Computed values

| Compound | Symmetry | System | Theory | Remark | Computed band gap Eg [eV] | measured |
|---|---|---|---|---|---|---|
| (110) WMoGe₂Si₂ surface | C2/m, no. 12 | thickness t = 12.2 Å | rev-vdW-DF2 | - | 0.00 | - |
| orthorhombic TlI | - | freestanding sheet, 3L | HSE06@PBE | - | 2.73 | bulk TlI (Cmcm): band gap = 2.8 eV |
| (100) CaLaAlO₄ surface | I4mm, no. 107 | thickness t = 3.7 Å | GGA-PBEsol | - | 3.17 | - |
| (001) ordered Mg₀.₆Zn₀.₄O surface | Immm, no. 71 | thickness t = 7.5 Å | PBE0@PBE | - | 3.38 | - |
| ordered Al₀.₂₅Ga₀.₇₅ | Pm3̄m, no. 221 | - | revPBE | - | 0.00 | - |
| ZrSSe | P-3m1 | - | PBE0@PBE | - | 2.10 | band gap = 1.46 eV (single crystal, n-type, approximate) |
| ThTe₂I₂ | C2/m, no. 12 | freestanding sheet, 2L | HSE | - | 1.84 | - |
| α-GeS | - | freestanding sheet, thickness 1 layer | rev-vdW-DF2 | - | 1.59 | GeS (Pnma): band gap = 1.6 eV (nanostructure, 60 layers, absorption edge) |
| (010) Zn₃S₂Se surface | Cc, no. 9 | thickness t = 17.2 Å | DFT-LDA | - | 2.04 | - |
| ordered Ga₀.₅Al₀.₅Te | P3m1, no. 156 | - | HSE06@PBE | - | 1.19 | - |
| marcasite-type FeSe₂ | - | - | HSEsol | - | 1.57 | band gap = 1.0 eV (orthorhombic) |
| Al2AsSb | R3m | - | GGA-PBE | - | 0.47 | - |
| WSeTe | P6₃mc, no. 186 | freestanding sheet, thickness 1 layer | rVV10 | - | 1.31 | - |
| Sc3Sb3SeS2Te6 | - | sheet | HSE | - | 1.13 | - |
| (001) rocksalt PbTe surface | - | thickness t = 16.1 Å | HSE06@PBE | - | 1.22 | bulk PbTe (cubic, Fm-3m): band gap = 0.31 eV (298 K) |
| (112̄0) Ti₄C₃N surface | R3̄m, no. 166 | thickness t = 6.0 Å | r²SCAN | - | 0.00 | - |
| SnSb₂Te₄ | R3̄m, no. 166 | freestanding sheet, thickness 1 layer | HSEsol | - | 0.79 | - |
| HfSnW₂O₁₀ | Cm, no. 8 | - | HSE06@PBE | - | 2.33 | - |
| ZrHfTiGeO₈ | Pm, no. 6 | - | r²SCAN0 | - | 6.25 | - |
| (110) MnV surface | Pm3̄m, no. 221 | thickness t = 10.1 Å | GGA-PBE | doubtful | 0.00 | - |
| (112̄0) InAl₂P₃ surface | P3m1, no. 156 | thickness t = 5.9 Å | HSEsol | - | 1.20 | - |
| (112̄0) ordered NaCl₀.₅Br₀.₅ surface | R3̄m, no. 166 | thickness t = 8.0 Å | r²SCAN | - | 4.72 | - |
| (112̄0) SrAlGe surface | P6̄m2, no. 187 | thickness t = 4.3 Å | r²SCAN | - | 0.00 | bulk SrAlGe (P-6m2): band gap = 0 eV (a metal, no gap) |
| Ta2Mo2O11 | R-3m | - | GGA-PBE | - | 2.56 | - |